First-principles data

Task: estimate the HSE06+D3 result for indium gallium antimonide (InGa$_{7}$Sb$_{8}$) (F$\bar{4}$3m, No. 216).
Answer: theoretical VBM–CBM gap 0.81 eV

Task: estimate the HSE result for Ag$_{2}$ZnSiTe$_{4}$ (I$\bar{4}$, No. 82).
Answer: theoretical VBM–CBM gap 1.56 eV

Q: What does DD-r2SCANH with spin-orbit coupling give for Cu2Al2TeSe3 (C2)?
A: The theoretical VBM–CBM gap is 2.24 eV.

Task: estimate the r²SCAN result for cesium manganese sulfide (CsMn$_{4}$S$_{8}$) (R$\bar{3}$m, No. 166).
Answer: theoretical VBM–CBM gap 0.00 eV

Q: What does r²SCAN give for ilmenite-type TiSnO3 (R-3)?
A: The theoretical VBM–CBM gap is 1.50 eV.
As measured, it has a band gap of 1.82 eV (powder, diffuse reflectance).

Q: What does HSE give for magnesium vanadium oxide (Mg$_{7}$V$_{9}$O$_{16}$) (P$\bar{1}$, No. 2)?
A: The theoretical VBM–CBM gap is 2.90 eV.

Q: What does DD-RSH-CAM with spin-orbit coupling give for Cs2Ag2ZrTe4 (C222)?
A: The theoretical VBM–CBM gap is 2.40 eV.

Q: What does r²SCAN give for α-germanium monotelluride?
A: The theoretical VBM–CBM gap is 0.58 eV.
In the lab, GeTe (R3m) shows an optical gap of 0.8 eV (crystalline, approximate absorption edge, probably Burstein-shifted above the true gap).

Task: estimate the r2SCAN+U result for calcium copper vanadium oxide (Ca$_{15}$Cu$_{16}$VO$_{32}$) (Fmm2, No. 42).
Answer: theoretical VBM–CBM gap 0.00 eV

Q: What does HSEsol give for thallium zinc tin chloride (Tl$_{24}$Zn$_{7}$SnCl$_{40}$) (Cm, No. 8) (without spin polarization)?
A: The theoretical VBM–CBM gap is 3.75 eV.

Q: What does DD-RSH-CAM with spin-orbit coupling give for ZnAlSbTe (R3m)?
A: The theoretical VBM–CBM gap is 2.05 eV.

Q: What does vdW-DF-cx give for Ca$_{18}$Ga$_{18}$TeSe$_{17}$S$_{27}$ (P3m1, No. 156)?
A: The theoretical VBM–CBM gap is 0.84 eV.